C4Hf2NbV (Cmmm) by PBEsol => average volume per atom 11.1 Å3/atom
Cl2F2V (P2/c), under 4.5 GPa pressure by rVV10 => average volume per atom 16.1 Å3/atom
AlGaPbSe4 (P4/nbm) by r2SCAN => orientationally averaged effective hole mass (harmonic average) 0.405 mₑ
BaPdInAl (R3m) by HSE06 => bulk modulus B 48 GPa
Br2CdCl2Na2 (I4/mmm) by PBE0 => computed bandgap 4.53 eV
Cd3SbBr2Cl (Pm) by HSE06 => computed bandgap 1.39 eV
Ag2MgSiTe4 (I-42m) by PBE0 => computed min. direct gap 2.000 eV
Cs3O2S2V (Imm2) by PBEsol (remark: without LO-TO splitting) => highest Γ-point phonon frequency 857 cm-1
AsBr6Li2Rb (R-3) by r2SCAN => CBM effective mass 1.00 mₑ
L12 Co3Pt by optB86b-vdW+SOC => electronic density of states near the Fermi level (within about 0.2 eV) 1.250 states/eV per atom, largest local magnetic moment (spin contribution) 1.735 μB, maximum absolute site-resolved orbital moment m_orb 0.085 μB
AlInMgS3Se (P1) by PET-OMAD-S (machine-learned potential) => bulk modulus B 35 GPa
Mg2N4SiSn (I-42m), under 2 GPa pressure by PET-OMat-S (machine-learned potential) => average volume per atom 12.2 Å3/atom
Cd2InO8Sc3 (R-3m), -3.6% biaxial (0001) strain at constant perpendicular cell length by PBEsol => lowest ω_opt(Γ) (< 0 if imaginary) 77.60 cm-1, average electronic part of the relative permittivity 4.603, directionally averaged long-wavelength refractive index 2.145, birefringence Δn (ne − no) 0.048
AgB2CuS2Se2 (C2) by HISS => computed bandgap 3.07 eV
antifluorite Li2O, under uniaxial strain of +1% in the [001] direction, other dimensions fixed by PBEsol => computed bandgap 4.82 eV [measured: unstrained Li2O (Fm-3m): band gap = 8.0 eV]
MoO6Zn3 (R3), (0001) biaxial strain, ε = +1% by r2SCAN => strain-induced change in total energy 1.742 meV per atom, mean in-plane normal stress in the tension-positive convention 2.444 GPa